DFT results

Co2TiSi2 in I4/mmm by revTPSS => computed energy gap 0.00 eV
CaCdO$_{2}$ in P4/nmm, superlattice, 2/2 stacking by evGW0@r2SCAN => computed energy gap 2.47 eV [expt.: Cd0.5Ca0.5O (alloy, Fm-3m): optical gap = 2.83 eV]
Zr$_{2}$WAu in P4/mmm by vdW-DF3-opt1 => computed energy gap 0.00 eV
In2Ga2P2AsSb in P-4, 2 + 2 superlattice by N12-SX => computed energy gap 1.24 eV
RbInAsH in P63mc by PBE0 => computed energy gap 2.05 eV
WB$_{4}$ in Immm by HSE06 hybrid DFT => computed energy gap 0.00 eV
Zn2TeSe in I-42d by HSE06 hybrid DFT => computed energy gap 2.14 eV [expt.: ZnSe0.5Te0.5 (alloy, F-43m): band gap = 2.3 eV]
IrPtSi2 in Pmc21, 3 + 3 superlattice by HSEsol => computed energy gap 0.00 eV
InNbO$_{4}$ in P2$_{1}$2$_{1}$2 by mBJ => computed energy gap 3.18 eV
CoCuF$_{4}$ in Cmmm, superlattice, 1/1 stacking by DFT-LDA => computed energy gap 0.00 eV
CaMgSbI, ultrathin sheet, bilayer, parallel stacking, I over Ca by r2SCAN meta-GGA => computed energy gap 1.88 eV
TiPtNiCd in I$\bar{4}$m2 by r2SCAN meta-GGA => computed energy gap 0.00 eV
antifluorite Mg$_{2}$Si by MN12-SX => computed energy gap 0.59 eV [expt.: band gap = 0.79 eV]
ZrTl6 in Fm-3m by r2SCAN-L => computed energy gap 0.00 eV
Ag$_{2}$Pt in P$\bar{3}$m1 by SCAN+rVV10 => computed energy gap 0.00 eV
V3Cr3Au2 in R32, 1 + 1 superlattice by DFT (PBEsol) => computed energy gap 0.00 eV
AgCuAuI$_{2}$Br$_{2}$ in C2, superlattice, 1/1 stacking by r2SCAN meta-GGA => computed energy gap 0.00 eV
CaCoAuSiGe in Imm2, superlattice, 1/1 stacking by PBEsol+DMFT => computed energy gap 0.00 eV
Ti$_2$CdZnO$_6$ in R3, 1 + 1 superlattice by HSEsol => computed energy gap 4.41 eV
Sc2VPO8 in P2/c, 2 + 2 superlattice by HSE06 hybrid DFT => computed energy gap 4.63 eV [expt.: ScV0.5P0.5O4 (alloy, I41/amd): band gap = 3.46 eV (295 K, diffuse reflectance)]
TaVMo$_{2}$Mn$_{2}$Ge$_{2}$ in P$\bar{4}$m2, superlattice, 2/2 stacking by DFT (PBEsol) => computed energy gap 0.00 eV
Ag$_{4}$SiGeS$_{2}$Te$_{4}$ in Cm, superlattice, 2/2 stacking by GW (G0W0@r2SCAN) => computed energy gap 0.90 eV
delafossite AgScO$_{2}$ in R$\bar{3}$m by DFT-LDA => computed energy gap 2.11 eV [expt.: optical gap = 3.8 eV (powder, diffuse reflectance)]
FrZnAs in P$\bar{6}$m2 by DFT (PBEsol) (remark: doubtful: the gap is so narrow that the bands may be crossed or inverted) => computed energy gap 0.04 eV